According to WC, a nanosheet of ordered ReSe1.5Te0.5 has a computed band gap of 0.00 eV. According to DFT (r2SCAN), Co5Ni3SiGe3 [P3m1] has a computed band gap of 0.00 eV. At the DFT (LDA) level, LaSc2S4I [P4/mmm] (-2% uniaxial strain along [100]) shows a computed band gap of 0.42 eV. According to GFN1-xTB (tight binding), B3 P4 Sc1 [Amm2] (using the AlB3P4 cell parameters) has a computed band gap of 0.00 eV. At the rVV10 level, Pb1 S2 Se2 W1 [Cm] (using the SnWS2Se2 cell parameters) shows a computed band gap of 0.00 eV. At the GW (G₀W₀@PBEsol) level, ordered CuIn0.5Al0.5O2 [P-3m1] (-1.5% uniaxial strain parallel to [0001]) shows a computed band gap of 1.78 eV. According to AM05, ordered SrZr0.5Ti0.5O3 [I4/m] (-1% uniaxial strain parallel to [001]) has a computed band gap of 2.66 eV. According to DFT-PBE, Hf1 Mo1 Si4 Ti2 [Pmm2] (external pressure of 4 GPa) has a computed band gap of 0.00 eV. At the DFT-PBE level, Cr1 O4 W1 [Immm] shows a computed band gap of 0.50 eV. According to DFT-PBE, Hg3 O5 Si1 [P4/nmm] (using the Cd3SiO5 cell parameters) has a computed band gap of 0.00 eV. According to rSCAN, rock-salt scandium mononitride [Fm-3m] (external pressure of 5 GPa) has a computed band gap of 0.28 eV. Measurements on ScN (Fm-3m) at ambient pressure find a band gap of 0.9 eV. At the DFT (LDA) level, ordered Sr0.5Ba0.5NbO3 [P4/mmm] shows a computed band gap of 0.00 eV. At the revPBE level, Co2NCl [P-4m2] shows a computed band gap of 0.00 eV. According to GW (G₀W₀@PBE), zinc-blende cadmium(II) sulfide has a computed band gap of 2.17 eV. Measurements on it find a band gap of 2.41 eV (cubic). According to DFT-PBE, O5 Sb1 Ta1 [I4mm] has a computed band gap of 1.25 eV. According to revPBE+D3, Ag2InGaSe4 [I-4] (-2.4% biaxial strain in the (110) plane) has a computed band gap of 0.46 eV. In experiments on unstrained AgGa0.5In0.5Se2 (alloy, I-42d), the band gap is 1.4 eV (optical transmission edge). At the HSE06@PBE level, tungstic oxide [P4/nmm] (+2.25% [001] uniaxial strain, lateral dimensions fixed) shows a computed band gap of 2.20 eV. Measurements on unstrained WO3 (phase not stated) find a band gap of 2.7 eV (indirect, approximate). According to LDA+SOC, Tl [Fm-3m] has a computed band gap of 0.00 eV. When Tl (P63/mmc) is measured, the band gap is 0 eV (a metal, no gap). According to HSE06@PBE, ordered Hf0.5Zr0.5GeO4 [I-4] (biaxially strained by +2% in the (001) plane) has a computed band gap of 5.56 eV. At the DFT (LDA) level, zirconium orthosilicate [Cmmm] shows a computed band gap of 1.28 eV. When ZrSiO4 (body-centred tetragonal, I41/amd) is measured, the band gap is 6.5 eV (approximate experimental value). At the hybrid DFT (HSE06) level, a sheet of BiCl3 (+1.6% uniaxial strain in its plane, at right angles to a shortest lattice vector, other dimensions held) shows a computed band gap of 4.24 eV. According to DFT (r2SCAN), tantalum dihydride [Fm-3m] has a computed band gap of 0.00 eV. At the RPBE level, Co2 In1 Li1 O4 [C2/m] shows a computed band gap of 0.00 eV. At the DFT (LDA) level, ordered MgSe0.75S0.25 [Pm-3m] shows a computed band gap of 1.64 eV.